Calculated properties

## Ac4Fe4NiGe7 [Cm]
DFT-r2SCAN results
remark: the magnetic order is undecided
max. atomic moment: 2.83 μ_B
saturation magnetization: 0.36 T
Fermi-level spin polarization magnitude: 7 %
magnetic energy difference ΔE = E_other − E_FM (lowest-energy other order): 1 meV per magnetic atom

## Sc2CuTe2F4 [Pmma]
DFT-r2SCAN results
V/N: 19 Å3/atom

## Mg3GeO5 [C2/m]
DFT-r2SCAN results
magnetic moment per atom: 0.0 Bohr magnetons per atom

## BaCsSi2NH6F22 [P1]
DFT-r2SCAN results
modulus of rigidity: 5 GPa
E-modulus: 14 GPa

## Fe2AlB2 [Pbam]
DFT-r2SCAN results
theoretical density: 5.98 g/cm^3
formation energy ΔE_cp relative to the most competing phases: -58 meV atom⁻¹
cohesive energy per atom: 5.38 eV per atom
density of states at the Fermi level: 0.11 per eV per atom

## niobium oxyphosphate (NbO(PO4)) [C2/m]
DFT-r2SCAN results
V/N: 13 Å3/atom
measured: NbO(PO4) (P4/n): volume 11.97 Å³/atom (diffraction)

## Ga2Nb4C [Fd-3m]
DFT-r2SCAN results
modulus of rigidity: 110 GPa
E-modulus: 280 GPa

## Ni2KO4 [P21/m]
r2SCAN+U results
V/N: 12 Å3/atom

## GaAgAu2 [Pmmn]
DFT-r2SCAN results
magnetic moment per atom: 0.0 Bohr magnetons per atom

## SnCrAuTe5 [P2/m]
r2SCAN+rVV10 results
magnetic moment per atom: 0.0 Bohr magnetons per atom

## MoHf3Mn2N3 [Cmme]
DFT-PBEsol results
modulus of rigidity: 165 GPa
E-modulus: 412 GPa

## Al5Mo3Ti2 [C2/m]
DFT-r2SCAN results
theoretical density: 5.61 g/cm^3
cohesive energy per atom: 4.76 eV per atom
density of states at the Fermi level: 0.426 per eV per atom